rhombohedral Bi2HgK4 [R-3m]
functional: r2SCAN+rVV10
Vzz(Bi): 58.6 ×10²¹ V/m²
EFG asymmetry (Bi): 0.00
Bi NQCC (absolute value): 598 MHz
max. NQR freq. (Bi): 99.7 MHz

monoclinic CrP3O9 [P21/c]
functional: r2SCAN+U
me*[100]: 1.4 m_e

triclinic C28H24Cd2N6O12 [P-1]
functional: r2SCAN+rVV10
electron band mass: 10.00 m_e

HfZrPd3 [C2/m]
functional: DFT-r2SCAN
density of states at the Fermi energy: 0.62 per eV per atom

Ba2GaTaO6 [Fm-3m]
functional: DFT-HSE06
theoretical smallest direct gap: 5.52 eV
theoretical Eg (with SOC): 5.43 eV
theoretical direct gap Eg,dir with spin-orbit coupling included: 5.43 eV

orthorhombic Sn2CrSrF8 [Pmmm]
functional: r2SCAN+U
F 2p orbital occupancy per atom: 5.7
centroid of the occupied F 2p PDOS (E_VBM = 0): -5.11 eV

orthorhombic Cs3BO3 [Pbam]
functional: DFT-r2SCAN
atomic volume: 23 Å³ per atom

triclinic C10H7F2N3O [P-1]
functional: r2SCAN+rVV10 shifted to the HSE06 gap
refractive index at 589 nm in a direction 52° from the a axis: 1.60
refractive index at 589 nm at 30° to the c axis: 1.76
refractive index at 589 nm for light polarized at 31° to b: 2.00

tetragonal Al15Au3Cu2Y5 [I4mm]
functional: DFT-r2SCAN
mean Bader atomic volume of yttrium: 16.6 Å3
mean Bader atomic volume of copper: 27.1 Å3
mean Bader atomic volume of gold: 35.8 Å3
mean Bader atomic volume of aluminum: 15.2 Å3

NbPd2Pt [Pmmn]
functional: DFT-r2SCAN
intraband plasma frequency: 3.59 eV
square root of the mean-square Fermi velocity: 3.74 ×10⁵ m/s
ρλ: 16.1 ×10⁻¹⁶ Ω m²
minimum plasma frequency: 3.08 eV
largest principal plasma frequency: 4.18 eV
resistivity–mean free path product along the best axis: 11.7 ×10⁻¹⁶ Ω m²

monoclinic Zn2CaCs2S4 [C2/m]
functional: r2SCAN+rVV10
E_form: -1.5 eV atom⁻¹

monoclinic Pd2Ni5Co2 [C2/m]
functional: DFT-r2SCAN
atomic volume: 12 Å³ per atom

orthorhombic Rb3AsSe4 [Pnma]
functional: DFT-HSE06
theoretical E_gap: 2.3 eV

rhombohedral Y8GeTe4S3 [R-3m]
functional: r2SCAN+rVV10
bare intraband plasma frequency ħω_p: 3.15 eV
lowest unscreened intraband plasma energy over electric-field directions: 2.08 eV
first (lowest) plasmon energy: 16.51 eV
solar absorptance of an opaque sample: 55 %
visible light transmittance of a 10 nm film: 48 %
spectral width of the indefinite-permittivity range: 0.62 eV

monoclinic Ta2Al2Sr4Li2ON8 [P21/c]
functional: DFT-r2SCAN
DOS effective mass md* of the conduction band: 0.49 m_e
300 K effective density of conduction-band states NC: 8.7e+18 cm⁻³
ΔE to next CB: 0.35 eV
hole effective mass: 2.4 m_e
density-of-states mass md* for holes: 2.4 m_e
effective DOS Nv (T = 300 K): 9.4e+19 cm⁻³

RbGdMgSe3 [Cmcm]
functional: r2SCAN+rVV10
nearest-neighbour Mg–Se distance: 2.52 angstrom
nearest-neighbour Gd–Se distance: 2.91 angstrom
nearest-neighbour Rb–Se distance: 3.46 angstrom

tetragonal YGdLi2F8 [I-4]
functional: DFT-r2SCAN
fully spin-polarised energy range at the top of the valence band: 0.37 eV
spin splitting between the conduction band edges: 1.78 eV

orthorhombic InZn5Pd6 [Cmmm]
functional: DFT-r2SCAN
optical dielectric constant (real part, 633 nm): -7.2
dielectric loss factor ε″ at 633 nm wavelength: 8.8

rock salt AgBr [Fm-3m]
functional: DFT-r2SCAN
shear modulus: 10.1 GPa
Young's modulus E: 28.2 GPa
Poisson's ratio ν: 0.40
D_calc: 6.44 g cm⁻³
modulus of hydrostatic compression: 45.4 GPa
universal anisotropic index: 0.65
experimental value: shear modulus = 9 GPa (rocksalt), Young's modulus = 25.3 GPa, Poisson's ratio = 0.399 (rock salt, single crystal, 300 K, Hill average of measured single-crystal constants, ultrasonic pulse), density = 6.47 g/cm³ (face centered cubic), bulk modulus = 37.77 GPa (isothermal)

cubic Ni5ZnSe8 [F-43m]
functional: DFT-r2SCAN
shear modulus: 29.9 GPa
Young's modulus E: 80.1 GPa
Poisson's ratio ν: 0.34
D_calc: 6.34 g cm⁻³
modulus of hydrostatic compression: 82.3 GPa
universal anisotropic index: 0.21

La2Mn3ZnGe4 [P-4m2]
functional: DFT-r2SCAN
nearest-neighbour Mn–Ge distance: 2.55 angstrom
nearest-neighbour Zn–Ge distance: 2.55 angstrom
nearest-neighbour La–Ge distance: 3.26 angstrom

CaNi2Ga [P63/mmc]
functional: DFT-r2SCAN
E_form: -0.4 eV atom⁻¹

monoclinic ThTlTe2Br [P21/m]
functional: r2SCAN+rVV10
hole effective mass along the b axis: 0.58 m_e
effective mass of holes at 3° to the a-axis: 0.72 m_e
hole effective mass at 3° from the c* axis: 25 m_e

orthorhombic La2SrSe4 [Cmcm]
functional: r2SCAN+rVV10
atomic volume: 31 Å³ per atom